| crystal | symmetry | case | method | remark | result | expt. |
|---|---|---|---|---|---|---|
| monoclinic Ge$_3$Sb$_2$Se$_3$Te$_3$ | Cm, no. 8 | - | DFT (r2SCAN) | - | hole conductivity effective mass (directional harmonic mean) 0.223 m0 | - |
| orthorhombic GeS | - | - | rVV10 | doubtful | hole conductivity effective mass (directional harmonic mean) 0.505 m0 | hole mass 1.59 m_e (orthorhombic layered, along b, 77 K, ARPES) |
| rhombohedral Ti$_2$Pt$_2$GeSi | R3m, no. 160 | - | DFT (r2SCAN) | - | hole conductivity effective mass (directional harmonic mean) 0.660 m0 | - |
| monoclinic Li$_3$AlGa$_2$O$_6$ | C2/m, no. 12 | - | revPBE | doubtful | hole conductivity effective mass (directional harmonic mean) 1.762 m0 | - |
| Mg4SnSiO8 | F-43m | - | DFT (r2SCAN) | doubtful: two programs disagree under PBEsol | hole conductivity effective mass (directional harmonic mean) 3.503 m0 | - |
| Mg6Se2STe3 | P-62m | - | DFT (PBE) | doubtful | hole conductivity effective mass (directional harmonic mean) 0.327 m0 | - |
| monoclinic Sb$_2$OS$_2$ | C2/m, no. 12 | 2D form, 1 layer thick | r2SCAN+D3(BJ) | doubtful | hole conductivity effective mass (directional harmonic mean) 4.776 m0 | - |
| monoclinic Hf$_2$ZrS$_6$ | C2/m, no. 12 | - | TPSS | - | hole conductivity effective mass (directional harmonic mean) 0.640 m0 | - |
| trigonal SnHf$_2$TiO$_8$ | P3m1, no. 156 | - | DFT (PBEsol) | - | hole conductivity effective mass (directional harmonic mean) 1.570 m0 | - |
| monoclinic ordered BaI$_{0.25}$Cl$_{1.75}$ | Pm, no. 6 | - | DFT (LDA) | doubtful | hole conductivity effective mass (directional harmonic mean) 1.437 m0 | - |
| monoclinic Zn$_6$Te$_2$SSe$_3$ | C2, no. 5 | - | PBE+D3 | - | hole conductivity effective mass (directional harmonic mean) 0.238 m0; enthalpy of mixing ΔH$_{mix}$ from the P$\bar{4}$m2 end members Zn$_2$SSe and Zn$_2$TeSe 4.826 meV/atom | - |
| Pb$_4$SO$_3$ | - | 2D form | DFT (PBE) | doubtful | hole conductivity effective mass (directional harmonic mean) 0.518 m0 | - |
| hexagonal BaGeO$_3$ | P6$_3$/mmc, no. 194 | - | DFT (PBEsol) | - | hole conductivity effective mass (directional harmonic mean) 2.321 m0 | - |
| rhombohedral ordered PbS$_{0.8}$Se$_{0.2}$ | R$\bar{3}$m, no. 166 | - | BLYP | doubtful | hole conductivity effective mass (directional harmonic mean) 0.150 m0 | - |
| Fe2TeS3 | Pm | - | DFT (r2SCAN) | - | hole conductivity effective mass (directional harmonic mean) 0.659 m0 | - |
| BaSe2 | C2/c | - | WC | doubtful | hole conductivity effective mass (directional harmonic mean) 1.186 m0 | - |
| orthorhombic CsKPO$_3$F | Pnma, no. 62 | - | LAK | doubtful | hole conductivity effective mass (directional harmonic mean) 5.257 m0 | - |
| α-HgI$_2$ | - | 2D form, 1 layer thick | r2SCAN+D3(BJ) | doubtful | hole conductivity effective mass (directional harmonic mean) 0.814 m0 | - |
| MgCd2Hg3S6 | Cm | - | DFT (r2SCAN) | - | hole conductivity effective mass (directional harmonic mean) 0.253 m0; ω$_{max}$(Γ) of the simulation cell 332.8 cm⁻¹; enthalpy of mixing ΔH$_{mix}$ from the R3m end members CdHgS$_2$ and MgHgS$_2$ -0.117 meV/atom | - |
| monoclinic MoSSe | Cm, no. 8 | 2D form, 2 layers thick | r2SCAN+D3(BJ) | - | hole conductivity effective mass (directional harmonic mean) 1.268 m0 | - |
| monoclinic MgCd$_4$STe$_4$ | Cm, no. 8 | - | DFT (PBE) | - | hole conductivity effective mass (directional harmonic mean) 0.219 m0 | - |
| hexagonal ordered In$_{0.5}$Al$_{0.5}$Te | P$\bar{6}$m2, no. 187 | - | PBE+D3(BJ) | - | hole conductivity effective mass (directional harmonic mean) 0.227 m0; polycrystalline shear modulus in the Voigt-Reuss-Hill approximation 15.32 GPa; Young's modulus (Voigt–Reuss–Hill average) 38.08 GPa; second-order elastic constant C$_{11}$ 60.87 GPa; second-order elastic constant C$_{12}$ 19.27 GPa; second-order elastic constant C$_{13}$ 11.14 GPa | - |
| monoclinic ordered In$_{0.5}$Al$_{0.5}$As | Cm, no. 8 | - | PBEsol+D3(BJ) | - | hole conductivity effective mass (directional harmonic mean) 0.126 m0 | - |
| Ta2NbVO10 | Pm | - | revPBE | - | hole conductivity effective mass (directional harmonic mean) 1.888 m0 | - |